Simulation summary

1. ordered GaP0.4As0.4Sb0.2(100) (I-4m2), 4.0 Å film: PBEsol ionization potential 4.6 eV
2. Zr2GeSiO8 (I-4), neutral O vacancy (next to 1 Ge), 24-atom cell, from the pure elements: SevenNet-l3i5+D3(BJ) (machine-learned potential) defect formation energy 3.9 eV
3. Co3Cu intermetallic (I4/mmm), (100) surface, 7.0 Å film: revPBE net moment 1.3 μB per atom
4. cobalt silicide (CoSi) (R3), Ga substitutional on Si (site 2 of 2), under +1.6% of biaxial strain in the (111) plane, 1 in 16: PBEsol lattice constant a 6.302 Å, lattice constant c 7.559 Å, mean distance from the doped site to its 13 nearest neighbours 2.569 Å, change in volume per atom 0.626 %
5. ε-FeSi-type NiSi(001), 9.0 Å film: optB86b-vdW (remark: doubtful: it includes the strain energy of another functional's geometry) surface energy 1.2 J/m²
6. Li2IrIn intermetallic (F-43m), neutral vacancy on the Ir sublattice, 32-atom cell, from the pure elements: PBEsol defect formation energy 0.2 eV
7. In2GaSe2S (Cm), ultrathin sheet, 2 layers: PBE+D3(BJ) (remark: doubtful) ionization potential 5.6 eV
8. Ta3Nb2Si3C2 (Imm2): optB88-vdW theoretical band gap 0.0 eV
9. ScGe2SbS5 (P3m1), sheet, 1 layer: PBEsol0 (remark: doubtful) ionization potential 5.7 eV
10. Ca4ZnO5 (I4/m), (110) surface, 21.1 Å film: PBE mean distance to the nearest neighbour 2.254 Å, distance between the film's outermost nuclei 19.83 Å, shortest distance between two atoms 2.049 Å
11. In2Ga2SbAs3 (Pm): PBE energy of formation -0.2 eV per atom
12. ordered Mg0.5Zn0.5Al2Se4 (F-43m): PBEsol bulk modulus 71 GPa
13. orthorhombic GeSe, ultrathin sheet, 2 layers: HSE06@PBE ionization potential 4.8 eV [experiment: GeSe (orthorhombic (GeS-type, Pnma)): ionisation energy 5.47 eV (photoemission)]
14. MgPbCSe(11-20) (R3m), 5.9 Å film: vdW-DF-C09 (remark: doubtful: the cells may differ in a second way, such as a distortion that only some of them made, so their differences needn't come from the stated change) electron affinity 3.8 eV
15. indium aluminum sulfide (InAlS3) (R32), Hg substitutional on Al, 1 in 6: PBEsol substitution energy 3.5 eV
16. Cd3HgZnSe5 (Cm), neutral Se vacancy (site 6 of 6), 40-atom cell: HSE06@PBE theoretical widest gap near the Fermi level 1.696 eV, theoretical gap between filled and empty levels 1.696 eV
17. zinc aluminum carbide (ZnAl3C3) (R3m), (11-20) surface, 8.4 Å film: r2SCAN (remark: doubtful: it includes the strain energy of another functional's geometry) surface energy 1.9 J/m²
18. Heusler TiCo2Mn: PBE density of states within about 0.2 eV of the Fermi level 0.472 states/eV per atom, mean Fermi velocity 3.081 10⁵ m/s, spin polarisation near the Fermi level 64.24 %, largest spin moment on one atom 3.120 μB
19. Mo (Im-3m): WC density of states within about 0.2 eV of the Fermi level 0.629 states/eV per atom, mean Fermi velocity 7.856 10⁵ m/s
20. InAlO3 (P63/mmc), neutral Al interstitial, 30-atom cell: PBEsol+D3(BJ) (remark: doubtful) net spin moment of the cell 0.235 μB, largest spin moment on one atom 0.040 μB
21. In3AsSb2 (Imm2), (010) surface, 6.8 Å film: PET-MAD-S 1.6 (machine-learned potential) surface energy 0.5 J/m²
22. chromium manganese oxide (CrMnO4) (P2_1/m), N substitutional on O (next to 2 Cr and 1 Mn), 12.5% N: r2SCAN net spin moment of the cell 9 μB, largest spin moment on one atom 2.868 μB
23. In3Al2GaZn3O12 (Cm): PBE (remark: doubtful) hole mass (harmonic mean over directions) 1.551 m_e
24. Li2AgAu5 intermetallic (C222): PBE energy of formation -0.3 eV per atom